Calculated properties

Q: What does DFT-r2SCAN give for Na2Fe2F7 [Imm2]?
A: The net magnetization is 0.05 μ_B/atom.
In experiments on Na2Fe2F7 (phase not stated), the saturation moment per atom is 0.0682 μB (spontaneous moment, extrapolated to 0 K, magnetisation).

Q: What does revTPSS give for NaCrO₂ [C2/m, No. 12]?
A: The net magnetization is 0.00 μ_B/atom.

Q: What does DFT-PBE give for La₂Co₃Ni₉P₇ [P6̄, No. 174]?
A: The net magnetization is 0.00 μ_B/atom.

Q: What does DFT-PBEsol give for TiFe₂ [C2/m, No. 12] (remark: not the ground state)?
A: The net magnetization is 0.00 μ_B/atom.

Q: What does DFT-PBE give for Mn₂NiSi [I4̄m2, No. 119] (remark: doubtful)?
A: The net magnetization is 0.17 μ_B/atom.

Q: What does DFT-PBEsol give for VFe2Co [P4/mmm] (-1.5% uniaxial strain along [100]) (remark: doubtful)?
A: The net magnetization is 1.08 μ_B/atom.

Q: What does DFT (LDA) give for CrTiCN [R3m, No. 160] (under biaxial strain of -3% in the (0001) plane) (remark: doubtful)?
A: The net magnetization is 0.00 μ_B/atom.

Task: estimate the DFT (LDA) result for fcc Co.
Answer: net magnetization 1.63 μ_B/atom
Experimentally, it has a saturation moment per atom of 1.7 μB (fcc, bulk phase value).

Task: estimate the WC result for Fe₅Co₄Pt [P4/mmm, No. 123].
Answer: net magnetization 2.12 μ_B/atom

Task: estimate the DFT-PBEsol result for gamma-TiFeH₂ [Cmmm, No. 65].
Answer: net magnetization 0.00 μ_B/atom

Task: estimate the DFT-PBE result for Li₂Co₃B [P4₃32, No. 212].
Answer: net magnetization 0.48 μ_B/atom

Task: estimate the DFT-r2SCAN result for KBaCrO3 [Cmce].
Answer: net magnetization 0.00 μ_B/atom

Task: estimate the PBE+D3(BJ) result for NbRe3S6Se2 [P3m1] (remark: doubtful).
Answer: net magnetization 0.01 μ_B/atom

Task: estimate the DFT-r2SCAN result for Fe3Ag3Ga2 [Pmmm] (+3.38% shear strain between [010] and [001]).
Answer: net magnetization 1.03 μ_B/atom

Q: What does vdW-DF2 give for FeCl₂ [R3̄m, No. 166] (under biaxial strain of +0.75% in the (0001) plane)?
A: The net magnetization is 1.33 μ_B/atom.
Measurements on unstrained FeCl2 (R-3m) find a saturation moment per atom of 1.467 μB (single crystal, in a saturating field, 4.2 K, saturation magnetisation above the metamagnetic transition).

Task: estimate the DFT-PBE result for Mn₃Co₃Pt₂ [P4mm, No. 99] (remark: not the ground state).
Answer: net magnetization 2.06 μ_B/atom